Simulation summary

VPd2Cu(110) slab (space group P4/mmm), 5.8 Å thick layer | LDA | calculated bandgap 0.00 eV
Mg2PtSn (space group P63/mmc), (0001) surface, 4.2 Å film | HSE06 | calculated bandgap 0.00 eV
CaFeC (space group P4/nmm) | HSE06 | calculated bandgap 0.00 eV
ordered In0.4Al0.6Sb(100) slab (space group I-4m2), 6.7 Å thick layer | HSE06 | calculated bandgap 0.48 eV
Zr2ZnAl(010) slab (space group Amm2), 10.1 Å thick layer | HSE06 | calculated bandgap 0.00 eV
ScCo2BSi(100) slab (space group I4mm), 5.4 Å thick layer | GAM | calculated bandgap 0.00 eV
ordered Cs0.5Rb1.5Li2SiO4 (space group P1) | PBE0 | calculated bandgap 6.53 eV
MgInSnBi, (110) film, about 7 Å thick (on the ordered crystal's own axes), with Pb for the outermost In | HSE03 | calculated bandgap 0.00 eV
Zr2TiSnO8 (space group Pmma) | DD-RSH-CAM | calculated bandgap 4.91 eV
ordered Mg0.4Zn0.6S0.2Te0.8 (space group R3m) | LDA | calculated bandgap 1.24 eV
MoSeTe (space group P63mc), sheet, 1 layer | LDA | calculated bandgap 1.32 eV
YSc2InC (space group P4/mmm) | HSEsol | calculated bandgap 0.00 eV
MnFeAl2 (space group I-4m2) | HISS | calculated bandgap 0.00 eV
Cs4CuAgAs2 (space group C2/m) | DD-r2SCANH | calculated bandgap 1.96 eV
SrZn3(100) slab (space group Pmmn), 10.7 Å thick layer | HSE06 | calculated bandgap 0.00 eV
Ir2Co3(110) slab (space group I4/mmm), 5.6 Å thick layer | HSE06 | calculated bandgap 0.00 eV
SrMgBiI (space group R-3m) | LDA | calculated bandgap 1.25 eV
CaRh2GeP (space group I4mm) | rVV10 | calculated bandgap 0.00 eV
NbWC2 (space group Imm2) | HSE12 | calculated bandgap 0.00 eV
RaPtBr3Cl3 (space group Cm) | HSE06 | calculated bandgap 2.47 eV
CaMgGe (space group Pnma) | evGW0@r2SCAN | calculated bandgap 0.33 eV
FeCo4Ni4(001) slab (space group I4/mmm), 3.5 Å thick layer | PBEsol+DMFT | calculated bandgap 0.00 eV
ZrSe2 (space group P63mc), sheet, 4L | r2SCAN+D3(BJ) | calculated bandgap 0.65 eV [experiment: ZrSe2 (P-3m1): band gap 1.1 eV (film, doped, 1 layer, 300 K, ARPES)]
GaSb (space group Fm-3m) | PBEsol | calculated bandgap 0.00 eV [experiment: GaSb (zincblende, F-43m): band gap 0.67 eV (300 K)]